{"formula": "hexagonal Na₂Pd₃Ni₃Ge₄", "sg": "P6/mmm", "xc": "GGA-PBE", "unit-cell parameter a [Å]": 5.559, "c [Å]": 7.519, "ρ_calc [g/cm³]": 6.864, "average nearest-neighbour interatomic distance [Å]": 2.567, "smallest first-neighbour distance of germanium [Å]": 2.388, "maximum distance from Ge to its first-shell neighbors [Å]": 2.557}
{"formula": "rhombohedral CuSbOSe", "sg": "R3m", "case": "external pressure of 4 GPa", "xc": "PBE0", "computed smallest direct gap [eV]": 2.591}
{"formula": "tetragonal In₂SbAs", "sg": "P4̄m2", "case": "+1.5% strain applied along the [001] axis", "lab value": "InAs0.50Sb0.50 (alloy, zinc blende, F-43m): band gap 0.11 eV (film, 5 K, magneto-infrared transmission)", "xc": "HSE06 hybrid DFT", "computed electronic band gap [eV]": 0.00}
{"formula": "orthorhombic NbTiSi₂", "sg": "Cmmm", "xc": "MACE-MPA-0 (machine-learned potential)", "heat of formation [eV/atom]": -0.43}
{"formula": "tetragonal Ca₂ScNbO₆", "sg": "P4/mmm", "xc": "GGA-PBE", "computed smallest direct gap [eV]": 1.350}
{"formula": "rutile CrO₂", "case": "+1.5% strain applied along the [001] axis", "lab value": "unstrained CrO2 (P42/mnm): volume 9.50 Å³/atom (diffraction)", "xc": "SevenNet-0 (machine-learned potential)", "average volume per atom [A^3/atom]": 10.1}
{"formula": "tetragonal YSc₂InN₄", "sg": "I4/mmm", "case": "+2.25% strain applied along the [100] axis", "xc": "GGA-PBEsol", "strain energy per atom [meV/atom]": 4.995, "uniaxial tensile stress (negative in compression) [GPa]": 5.687}
{"formula": "monoclinic In₃GaN₄", "sg": "Cm", "case": "biaxially strained by +1.2% in the (001) plane", "xc": "GGA-PBE", "maximum distance from In to its first-shell neighbors [Å]": 2.229, "out-of-plane strain ε_⊥ for the (001) orientation [%]": -1.060}
{"formula": "hexagonal CaZn₂", "sg": "P6₃/mmc", "xc": "PET-OMat-S (machine-learned potential)", "average volume per atom [A^3/atom]": 20.4}
{"formula": "rhombohedral AlSc₃O₆", "sg": "R3", "xc": "MACE-MPA-0 (machine-learned potential)", "average volume per atom [A^3/atom]": 11.1}
{"formula": "tetragonal YSc₂AlN₄", "sg": "I4/mmm", "xc": "PET-OMat-S (machine-learned potential)", "average volume per atom [A^3/atom]": 11.8}
{"formula": "hexagonal-diamond Ge", "case": "external pressure of 3 GPa", "xc": "HSE06 hybrid DFT", "computed smallest direct gap [eV]": 0.433}